Simulation summary

Within HLE17, cubic perovskite SrFeO3 (Pm-3m) is found to have a magnetic moment per atom of 0.80 μB per atom. As measured, it has a saturation moment per atom of 0.7 μB (in a saturating field, 4 K, pulsed-field magnetization along [111]).

Ag4Pd3Mn (Immm, no. 71) was studied in BEEF-vdW, where its magnetic moment per atom equals 0.58 μB per atom.

Within r²SCAN, InCoMn2N (P4/mmm, no. 123) (+1% (001) biaxial strain) is found to have a magnetic moment per atom of 1.41 μB per atom.

Ni4Fe3Ta2 (C2/m, no. 12) (at the lattice parameters of V2Fe3Ni4) was studied in PBEsol, where its magnetic moment per atom equals 0.44 μB per atom.

CoFe4Ta5 (P4/mmm, no. 123) was studied in OFR2, where its magnetic moment per atom equals 0.55 μB per atom.

Ni3Co (P-6m2, no. 187) was studied in r²SCAN, where its magnetic moment per atom equals 1.03 μB per atom. In experiments on Ni3Co (alloy, Fm-3m), the saturation moment per atom is 0.9625 μB (magnetic induction).

Within HSE06, CoZr4N5 (I4/m) (spins alternating (110) planes) is found to have a magnetic moment per atom of 0.00 μB per atom.

PuAl2 (Fd-3m) was studied in PBEsol (remark: not the ground state), where its magnetic moment per atom equals 1.83 μB per atom.

Within PBEsol, Fe5Sc (P6/mmm, no. 191) (shear strain of +4.5% between the [1-100] and [11-20] directions) is found to have a magnetic moment per atom of 1.41 μB per atom.

Within WC, Zn3CoLa (Pm-3m, no. 221) (under 10 GPa pressure) is found to have a magnetic moment per atom of 0.00 μB per atom.

L21 AlCo2Mn was studied in OFR2, where its magnetic moment per atom equals 1.00 μB per atom. As measured, it has a saturation moment per atom of 1.01 μB (L2_1 Heusler).

Within PBEsol, RuIrMnTi (P-43m, no. 215) is found to have a magnetic moment per atom of 1.00 μB per atom.

Within rSCAN, SnRh2Cr (I4/mmm, no. 139) is found to have a magnetic moment per atom of 0.00 μB per atom.

AlZnFe2 (I4/mmm, no. 139) (ferromagnetic) was studied in PBEsol, where its magnetic moment per atom equals 0.96 μB per atom.

Within rev-vdW-DF2, CrPSe4 (C2/m) is found to have a magnetic moment per atom of 0.36 μB per atom.

Within PBE, CrV5As4 (P4/m, no. 83) is found to have a magnetic moment per atom of 0.28 μB per atom.

CoPt3 (Pm-3m) was studied in r²SCAN, where its magnetic moment per atom equals 0.73 μB per atom. In experiments on it, the saturation moment per atom is 0.7 μB.

Mn2PdNi3 (P2/m) was studied in LDA, where its magnetic moment per atom equals 1.50 μB per atom.

Mn3Ge (P63/mmc) was studied in SOGGA, where its magnetic moment per atom equals 1.11 μB per atom. Measurements on Mn3Ge (D0_22, I4/mmm) find a saturation moment per atom of 0.23 μB (298 K, composition Mn3.4Ge).

Within PBEsol+SOC, GdCuO2 (P63/mmc) is found to have a magnetic moment per atom of 1.74 μB per atom.

Within HSE06, BaLaFeBiO6 (Cm) is found to have a magnetic moment per atom of 0.40 μB per atom.

ZnFe2CrN (P4/mmm, no. 123) was studied in r²SCAN, where its magnetic moment per atom equals 1.16 μB per atom.

C14H14NiO16 (P-1) was studied in r2SCAN+rVV10, where its magnetic moment per atom equals 0.04 μB per atom.

Within PBEsol, Ag2Co3Ti2 (R3m, no. 160) is found to have a magnetic moment per atom of 0.33 μB per atom.